Computed values

CaMg2Bi2 in P-3m1 by DFT-r2SCAN => C13 19.55 GPa, C33 68.31 GPa, C44 26.30 GPa, VRH Poisson's ratio 0.228, polycrystalline longitudinal elastic wave velocity v_l 3.614 km s⁻¹, v_t (polycrystal) 2.146 km s⁻¹
NbS2 in P-3m1 by DFT (LDA) => C13 16.37 GPa, C33 70.79 GPa, C44 27.72 GPa
MgZn2O3 in P3m1, on the lattice of CdZn2O3 by DFT-PBEsol => C13 40.65 GPa, C33 163.8 GPa, C44 41.10 GPa, VRH Poisson's ratio 0.261, polycrystalline longitudinal elastic wave velocity v_l 5.886 km s⁻¹, v_t (polycrystal) 3.346 km s⁻¹
B2PN in P-4m2 by DFT-PBE => C13 108.0 GPa, C33 491.4 GPa, C44 237.7 GPa
hcp Ti by DFT-PBE => C13 79.26 GPa, C33 193.2 GPa, C44 40.78 GPa, VRH Poisson's ratio 0.359, polycrystalline longitudinal elastic wave velocity v_l 5.949 km s⁻¹, v_t (polycrystal) 2.790 km s⁻¹ [experimental value: C13 67.16 GPa (hcp, single crystal, 298 K), C33 180.7 GPa (α, hexagonal close-packed, single crystal, 298 K, adiabatic), C44 46.5 GPa (α (hcp), single crystal, 298 K), Poisson's ratio 0.31 (polycrystal, 298 K, typical value, isotropic), longitudinal speed of sound 6.07 km/s (polycrystal, 295 K), transverse speed of sound 3.12 km/s]
KNa2AsO4 in I-42m, on the lattice of KAg2AsO4 by DFT-PBEsol => C13 26.33 GPa, C33 58.09 GPa, C44 22.01 GPa, VRH Poisson's ratio 0.274, polycrystalline longitudinal elastic wave velocity v_l 4.777 km s⁻¹, v_t (polycrystal) 2.664 km s⁻¹
WP in I41md by DFT-r2SCAN => C13 173.9 GPa, C33 353.0 GPa, C44 121.2 GPa, VRH Poisson's ratio 0.281, polycrystalline longitudinal elastic wave velocity v_l 5.893 km s⁻¹, v_t (polycrystal) 3.254 km s⁻¹
TiWRu2 in P4/mmm by DFT-PBEsol => C13 227.7 GPa, C33 375.9 GPa, C44 120.8 GPa, VRH Poisson's ratio 0.322, polycrystalline longitudinal elastic wave velocity v_l 5.855 km s⁻¹, v_t (polycrystal) 3.002 km s⁻¹
bct Sn in I4/mmm by PBE+D3 => C13 46.46 GPa, C33 46.61 GPa, C44 20.94 GPa, VRH Poisson's ratio 0.419, polycrystalline longitudinal elastic wave velocity v_l 2.871 km s⁻¹, v_t (polycrystal) 1.072 km s⁻¹ [experimental value: Sn (I41/amd): Poisson's ratio 0.34 (polycrystal, rolled), transverse speed of sound 1.67 km/s (298 K); Sn (phase not stated): longitudinal speed of sound 3.32 km/s (bulk (plate) velocity)]
Hf2CN in P4/mmm by DFT-PBE => C13 106.8 GPa, C33 558.2 GPa, C44 179.5 GPa, ħω_p (directional average) 6.404 eV, free-carrier plasma energy in the ab plane 6.273 eV, unscreened plasma frequency along c 6.658 eV
Sn2GeSi in R3m by RPBE => C13 22.48 GPa, C33 92.25 GPa, C44 25.49 GPa, VRH Poisson's ratio 0.260, empirically estimated Vickers hardness 3.662 GPa, polycrystalline longitudinal elastic wave velocity v_l 4.028 km s⁻¹
SnSi4C5 in P3m1 by GFN1-xTB (tight binding) => C13 81.97 GPa, C33 422.6 GPa, C44 92.20 GPa, VRH Poisson's ratio 0.247, empirically estimated Vickers hardness 18.33 GPa, polycrystalline longitudinal elastic wave velocity v_l 9.334 km s⁻¹
ScInN2 in R-3m by DFT (LDA) => C13 112.1 GPa, C33 376.6 GPa, C44 90.06 GPa
Al2PAs in R3m by DFT-PBE => C13 37.33 GPa, C33 149.3 GPa, C44 38.26 GPa
MoAlN2 in P3m1 by DFT-PBE => C13 164.6 GPa, C33 478.3 GPa, C44 62.86 GPa, ħω_p (directional average) 3.498 eV, free-carrier plasma energy in the ab plane 3.496 eV, unscreened plasma frequency along c 3.502 eV
Al3AsSb2 in P3m1 by DFT-PBEsol => C13 31.95 GPa, C33 113.8 GPa, C44 27.51 GPa, VRH Poisson's ratio 0.273, empirically estimated Vickers hardness 4.706 GPa, polycrystalline longitudinal elastic wave velocity v_l 4.947 km s⁻¹
NbMoN2 in P-3m1 by DFT-PBE => C13 186.7 GPa, C33 758.5 GPa, C44 256.5 GPa, VRH Poisson's ratio 0.239, polycrystalline longitudinal elastic wave velocity v_l 8.374 km s⁻¹, v_t (polycrystal) 4.907 km s⁻¹
Al4TeSeS2 in P3m1 by PBE+D3(BJ) => C13 10.78 GPa, C33 34.92 GPa, C44 9.19 GPa
InGa2AlO6 in R3 by DFT-PBEsol => C13 114.9 GPa, C33 307.9 GPa, C44 80.20 GPa, VRH Poisson's ratio 0.300, polycrystalline longitudinal elastic wave velocity v_l 7.242 km s⁻¹, v_t (polycrystal) 3.872 km s⁻¹
Cu2InGaO4 in P-3m1, lattice fixed to that of Cu2InAlO4 by DFT-PBEsol (remark: doubtful) => C13 147.0 GPa, C33 500.3 GPa
BiAl3O6 in R3 by DFT-r2SCAN => C13 94.77 GPa, C33 336.4 GPa, C44 84.69 GPa, VRH Poisson's ratio 0.281, polycrystalline longitudinal elastic wave velocity v_l 7.172 km s⁻¹, v_t (polycrystal) 3.960 km s⁻¹
Ta2Cu in P4/mmm by DFT-PBEsol => C13 136.3 GPa, C33 254.6 GPa, C44 43.09 GPa, VRH Poisson's ratio 0.365, polycrystalline longitudinal elastic wave velocity v_l 4.285 km s⁻¹, v_t (polycrystal) 1.976 km s⁻¹
TaRe2 in I4/mmm by DFT-PBEsol => C13 239.8 GPa, C33 511.8 GPa, C44 152.2 GPa, VRH Poisson's ratio 0.310, polycrystalline longitudinal elastic wave velocity v_l 5.157 km s⁻¹, v_t (polycrystal) 2.708 km s⁻¹
InScO3 in R3c by DFT-PBE => C13 105.3 GPa, C33 219.7 GPa, C44 66.53 GPa
Al3PAs2 in P3m1 by PBE+D3(BJ) => C13 40.90 GPa, C33 152.3 GPa, C44 37.24 GPa
RhCd2 in P4/mmm by DFT-PBEsol => C13 81.61 GPa, C33 182.1 GPa, C44 61.25 GPa, VRH Poisson's ratio 0.306, polycrystalline longitudinal elastic wave velocity v_l 4.317 km s⁻¹, v_t (polycrystal) 2.283 km s⁻¹
Al3P2As in P3m1 by DFT (LDA) => C13 42.85 GPa, C33 165.3 GPa, C44 41.39 GPa, VRH Poisson's ratio 0.263, empirically estimated Vickers hardness 7.106 GPa, polycrystalline longitudinal elastic wave velocity v_l 7.099 km s⁻¹
PdRu in P4/mmm, lattice fixed to that of NiRu by DFT-PBEsol => C13 464.7 GPa, C33 732.0 GPa, C44 319.7 GPa, VRH Poisson's ratio 0.322, polycrystalline longitudinal elastic wave velocity v_l 7.675 km s⁻¹, v_t (polycrystal) 3.932 km s⁻¹
KRbH2 in P4/mmm by vdW-DF-C09 => C13 -3.82 GPa, C33 56.37 GPa, C44 5.78 GPa, VRH Poisson's ratio 0.198, polycrystalline longitudinal elastic wave velocity v_l 3.562 km s⁻¹, v_t (polycrystal) 2.185 km s⁻¹
InAlSb2 in P3m1 by DFT-r2SCAN => C13 23.92 GPa, C33 104.5 GPa, C44 21.46 GPa, VRH Poisson's ratio 0.271, empirically estimated Vickers hardness 4.012 GPa, polycrystalline longitudinal elastic wave velocity v_l 4.131 km s⁻¹
ZnHgI4 in P-4m2 by PBE+D3(BJ) => C13 10.27 GPa, C33 16.55 GPa, C44 6.23 GPa
BaAlGe in P-6m2 by DFT-PBEsol => C13 22.93 GPa, C33 69.45 GPa, C44 36.75 GPa, VRH Poisson's ratio 0.197, polycrystalline longitudinal elastic wave velocity v_l 4.479 km s⁻¹, v_t (polycrystal) 2.753 km s⁻¹